Calculated properties

Task: estimate the GGA-PBEsol result for a (110) slab of WRhPt3Ni (Cmcm) (8.1 Å film).
Answer: net magnetic moment 0.1 μB/atom

Task: estimate the HSE06 result for VSiO3 (C2/c) (remark: not the ground state).
Answer: net magnetic moment 0.6 μB/atom

Task: estimate the LDA result for MnCoPt2Ni2 (P2/m).
Answer: net magnetic moment 1.1 μB/atom

Task: estimate the GGA-PBEsol result for Sc3TiCo16Au4 (P-43m).
Answer: net magnetic moment 0.9 μB/atom

Task: estimate the HSE06 result for SrReF6 (Fm-3m).
Answer: net magnetic moment 0.4 μB/atom

Q: What does GGA-PBEsol give for the (100) surface of YMnFeSi2 (I-4m2) (5.8 Å film)?
A: The net magnetic moment is 0.7 μB/atom.

Q: What does r²SCAN give for a (010) slab of Cs2K2OsO4 (C2/m) (12.8 Å film)?
A: The net magnetic moment is 0.2 μB/atom.

Task: estimate the r²SCAN result for a (010) slab of Co2Pt2Cu (Imm2) (5.4 Å film).
Answer: net magnetic moment 1.0 μB/atom

Task: estimate the HSE06 result for a film, in (010) orientation, of Bi2InSbTe6 (about 10 Å thick (on the ordered crystal's own axes), with V for the outermost Sb).
Answer: net magnetic moment 0.2 μB/atom

Task: estimate the GGA-PBEsol result for a (001) slab of VOF (P4_12_12) (12.1 Å film).
Answer: net magnetic moment 0.7 μB/atom

Task: estimate the r²SCAN result for a (001) slab of V2MnPd6 (C2/m) (7.7 Å film).
Answer: net magnetic moment 1.0 μB/atom

Task: estimate the r2SCAN+rVV10 result for a (010) slab of LiFeAl2O6 (C2/m) (8.4 Å film) (remark: not the ground state).
Answer: net magnetic moment 0.3 μB/atom

Q: What does vdW-DF-cx give for a (101) slab of V2RhPd2 (I4/mmm) (8.0 Å film)?
A: The net magnetic moment is 0.1 μB/atom.

Task: estimate the r²SCAN result for a (010) slab of Ag2Cr2SiS6 (C2/m) (15.4 Å film) (remark: not the ground state).
Answer: net magnetic moment 0.5 μB/atom

Q: What does r2SCAN+rVV10 give for a (010) slab of Fe2P2O7 (C2/m) (11.9 Å film)?
A: The net magnetic moment is 0.7 μB/atom.

Experimentally, Mn0.5Al0.5Ni3 (alloy, Pm-3m) has a saturation moment per atom of 0.465 μB (Spontaneous magnetisation extrapolated to 0 K).
Task: estimate the MGGAC result for MnNi6Al (P4/mmm).
Answer: net magnetic moment 0.8 μB/atom